First-principles data

trigonal MnCs2F6 [P-3m1], +2% biaxial strain parallel to (0001), zero out-of-plane strain by HSE06 => total magnetic moment per atom 0.33 Bohr magnetons per atom
cubic Al2Y6O [Fm-3m] by r²SCAN (remark: without LO-TO splitting) => highest-frequency Γ mode without LO–TO splitting 362 cm-1
tetragonal FeSiAl [I4mm] by LDA => total magnetic moment per atom 0.22 Bohr magnetons per atom
rutile WO2 [P4_2/mnm] by r²SCAN => volume 11.1 Å^3/atom; vs experiment: WO2 (P21/c): volume = 11.09 Å³/atom (diffraction)
trigonal Ru2Mo3V4 [P-3m1] by SOGGA => E_form -0.20 eV per atom
tetragonal Cd5TiSc4 [P4/mmm] by MACE-MPA-0 (machine-learned potential) (remark: without LO-TO splitting) => highest-frequency Γ mode without LO–TO splitting 173 cm-1
InSiTe3 [P-31m], +1% biaxial strain in the (0001) plane by vdW-DF2 => E(ε) − E(0) 1.448 meV atom⁻¹, mean in-plane stress σ∥ (positive = tensile) 0.623 GPa
hexagonal ZrO [P-62m], at 5 GPa by HSE12s => density of electronic states g(E) within roughly 0.2 eV on either side of the Fermi level 0.019 states/eV per atom
monoclinic Ga4CdSe7 [C2/c] by evGW0@r²SCAN => calculated direct gap Eg,dir 1.146 eV
rhombohedral In2S2Te [R3m] by r²SCAN+D3(BJ) => volume 25.2 Å^3/atom
tetragonal Rh5VNb4 [P4/mmm], biaxial ε∥ = -0.75%, (001) plane by PBEsol => calculated band-gap energy 0.00 eV
tetragonal Cd2GaFe3 [P4/mmm] by PBEsol (remark: doubtful: the cells may differ in a second way, such as a distortion that only some of them made, so their differences needn't come from the stated change) => total magnetic moment per atom 1.12 Bohr magnetons per atom
monoclinic C2H4Sb4 [Cc], at a pressure of 3 GPa by rVV10 => lowest zone-center optical phonon frequency (negative if imaginary) 56.91 cm-1
orthorhombic In3PAs2 [Immm] by HSE06 => volume 22.1 Å^3/atom
orthorhombic SnNaScS4 [Imma] by PET-OMat-S (machine-learned potential) => K0 50 GPa
orthorhombic Ir6Hf3LuY2 [Immm] by rVV10+SOC => E_form -0.82 eV per atom
L21 InNi2U, +3.6% biaxial strain parallel to (001), zero out-of-plane strain by SevenNet-l3i5 (machine-learned potential) => lowest zone-center optical phonon frequency (negative if imaginary) 38.03 cm-1
orthorhombic Cr2MoGe [Ama2] by MS2 => density of electronic states g(E) within roughly 0.2 eV on either side of the Fermi level 0.669 states/eV per atom
rhombohedral Ge5SiC4 [R3m] by vdW-DF-cx => density of electronic states g(E) within roughly 0.2 eV on either side of the Fermi level 0.284 states/eV per atom
trigonal RuMo [P-3m1] by HSEsol => density of electronic states g(E) within roughly 0.2 eV on either side of the Fermi level 0.768 states/eV per atom
monoclinic Cu6Ag6RuCo3 [Pm], uniaxial strain ε = +1% along [100] by r²SCAN => total magnetic moment per atom 0.41 Bohr magnetons per atom
trigonal Zn5CdSSe5 [P3m1], uniaxial strain ε = -0.8% along [11-20] by MACE-MPA-0 (machine-learned potential) => E(ε) − E(0) 0.320 meV atom⁻¹, uniaxial tensile stress (negative in compression) -0.529 GPa
V6CrGe [Pm-3], -2.4% uniaxial strain along [001] by MACE-MPA-0 (machine-learned potential) => E(ε) − E(0) 5.212 meV atom⁻¹, uniaxial tensile stress (negative in compression) -5.446 GPa
AlB2-type PuB2, uniaxial strain ε = +1% along [0001] by PET-OMat-S (machine-learned potential) (remark: not the ground state) => volume 11.4 Å^3/atom; vs experiment: unstrained PuB2 (P6/mmm): volume = 11.38 Å³/atom (diffraction)
W2RuPd2Si4 [P3m1], on the lattice of W2RuNi2Si4 by r²SCAN => K0 292 GPa
tetragonal Cr4LuC4 [I4/m] by PBEsol => volume 10.2 Å^3/atom
4H-Ag [P6_3/mmc], uniaxial strain ε = +2% along [11-20] by MEAM (force field) => volume 17.0 Å^3/atom; vs experiment: unstrained Ag (P63/mmc): volume = 18.04 Å³/atom (diffraction)
tetragonal MnNb4 [I4/m], with the lattice vectors of V4Mn by r²SCAN => calculated band-gap energy 0.00 eV
trigonal TiMnSb2 [P-3m1], ++− spin pattern by BLYP+SOC => density of electronic states g(E) within roughly 0.4 eV on either side of the Fermi level 0.944 states/eV per atom, maximum local spin moment 2.825 μB, largest orbital moment magnitude on any atom 0.047 μB, ΔE vs. the calculation with initially parallel spins 61.45 meV per Mn atom
Mg2SnSiN4 [I-42m], +0.5% uniaxial strain along [001] by HSE06 => calculated direct gap Eg,dir 3.263 eV, median ħω of optical transitions 8.995 eV, E(ε) − E(0) 0.160 meV atom⁻¹, uniaxial tensile stress (negative in compression) 0.892 GPa
rutile SnO2, +0.75% [110]/[001] shear strain by LAK => calculated direct gap Eg,dir 1.927 eV; vs experiment: unstrained SnO2 (tetragonal, P42/mnm): band gap = 3.6 eV
Fr2NiH4 [I4/mmm] by r²SCAN+rVV10 => E_form -0.21 eV per atom